HSE run on zincblende mercury(II) oxide finished: theoretical band gap = 0.00 eV; vs observed: HgO (Pnma): band gap = 2.2 eV (at an unstated temperature)